Benchmark for PbFCl-type SrFI

### Lattice constant c
| source | value | notes |
|---|---|---|
| PBE+D3(BJ) | 8.751 Å | calculated |
| PBEsol | 8.842 Å | calculated |
| PBE | 9.973 Å | calculated |
| experiment | 8.833 Å | PbFCl type |

### Lattice constant a
| source | value | notes |
|---|---|---|
| PBE+D3(BJ) | 4.243 Å | calculated |
| r2SCAN | 4.252 Å | calculated |
| PBE | 4.254 Å | calculated |
| PBEsol | 4.211 Å | calculated |
| experiment | 4.253 Å | - |